compound, symmetry, system, functional, result, measured
Al₄Ga₂Pt₃, "P3̄m1, #164", -, DFT (r2SCAN), E_f -0.86 eV per atom, -
NbGeSb, "I4/mmm, #139", -, DFT (PBE), calculated energy band gap 0.00 eV, -
Fe2TiSi, Fm-3m, "(110) surface, no spin", r2SCAN+rVV10, surface energy per unit area 3.34 J/m², -
AlGe₁₄VO₃₂, "Cmmm, #65", -, r2SCAN+rVV10, E_f -2.02 eV per atom, -
ZrSb, "Cmcm, #63", -, DFT (r2SCAN), calculated energy band gap 0.00 eV, -
ZrLi₂N₂, "P3̄m1, #164", -, DFT (r2SCAN), shear modulus 122 GPa; E 285 GPa, -
PtMgSi, "Pnma, #62", (101)-oriented surface, DFT (r2SCAN), workfunction 3.60 eV, -
CsLiMoO4, F-43m, -, DFT (r2SCAN), ρ 3.34 g cm⁻³; energy relative to the most stable decomposition products 7 meV atom⁻¹; atomization energy per atom 5.07 eV per atom, -
FeNbSi, "Pnma, #62", -, DFT (r2SCAN), E_f -0.56 eV per atom, -
"Si: silicon with 1 Sb added and 3 Si removed, in charge state +1, structure 986e05", -, -, our DFT code (PBEsol), energy difference ΔE with respect to the starting configuration 0.00 eV, -
Sn defect in Al₄₈N₄₈ (+2% strain), -, -, "VASP (PBEsol, Makov-Payne)", energy depth of the (+/−) defect level 0.566 eV; effective U -0.189 eV; vertical ionization energy of the defect 1.70 eV, -
PbSrO₂F₂, "P4̄m2, #115", -, DFT (r2SCAN), net spin moment 0.00 μ_B/atom, -
IrNpP, "I4₁md, #109", -, DFT (r2SCAN), maximum on-site magnetic moment 3.53 Bohr magnetons; μ0M 0.00 T; absolute DOS spin polarization at EF 0.0 %; energy of the lowest non-ferromagnetic order relative to the ferromagnetic state -6 meV per magnetic atom, -
BiNaCs₂Cl₆, "P3̄m1, #164", -, r2SCAN+rVV10, average volume per atom 31.1 Å³ per atom, "BiNaCs2Cl6 (Fm-3m): volume 31.87 Å³/atom (298 K, diffraction)"
TlRh₆Sb₄, "P6̄m2, #187", -, DFT (r2SCAN), average volume per atom 18.3 Å³ per atom, -
Sn defect in Al₂₃Ga₂₅N₄₈ (−1% strain), -, -, "VASP (PBEsol, Makov-Payne)", energy depth of the (+/−) defect level -0.247 eV; effective U 0.579 eV, -
BiPd₂Ca₅, "I4/mcm, #140", interstitial H, DFT (r2SCAN), H binding energy (one added atom) 0.97 eV; ΔV_rel(H_i) -5.1 Å^3; ΔM_tot of the cell on adding one H atom 0.00 Bohr magnetons, -
BeOs₂, "I4/mcm, #140", (112)-oriented surface, DFT (PBE), workfunction 4.83 eV, -
Pb₂Li₄CsCl₁₃, "P1̄, #2", -, r2SCAN+rVV10, average volume per atom 24.2 Å³ per atom, -
H|Si4|CH3 at +1.5% strain with 17×10¹² electrons per cm², -, -, DFT (r2SCAN), bandgap Stark shift -47 meV; Vg 2.10 V; gate-stack CET 1.74 nm, -
Rh₂LaP₂, "P4/nmm, #129", -, DFT (r2SCAN), average volume per atom 17.0 Å³ per atom, -
La2NiAl, Pm-3m, -, DFT (r2SCAN), maximum on-site magnetic moment 0.49 Bohr magnetons; μ0M 0.00 T; absolute DOS spin polarization at EF 0.0 %; energy of the lowest non-ferromagnetic order relative to the ferromagnetic state -6 meV per magnetic atom, -
"GaSb doped to 10^20 cm⁻³ with zinc, grown at 700 °C in 10^−1 bar of hydrogen with the anion chemical potential a fraction 0.75 of the way from the anion-poor to the anion-rich limit, and subsequently annealed at 400 °C", -, -, HSE (33% exact exchange) defect energies in mass action, decimal logarithm of the hole number density per cubic centimetre 20.00; log₁₀(solubility/cm⁻³) 20.56; dopant supersaturation -0.345 eV, -
B2 BeCo, -, "(210)-oriented surface, non-spin-polarized", DFT (PBE), surface energy per unit area 2.93 J/m², -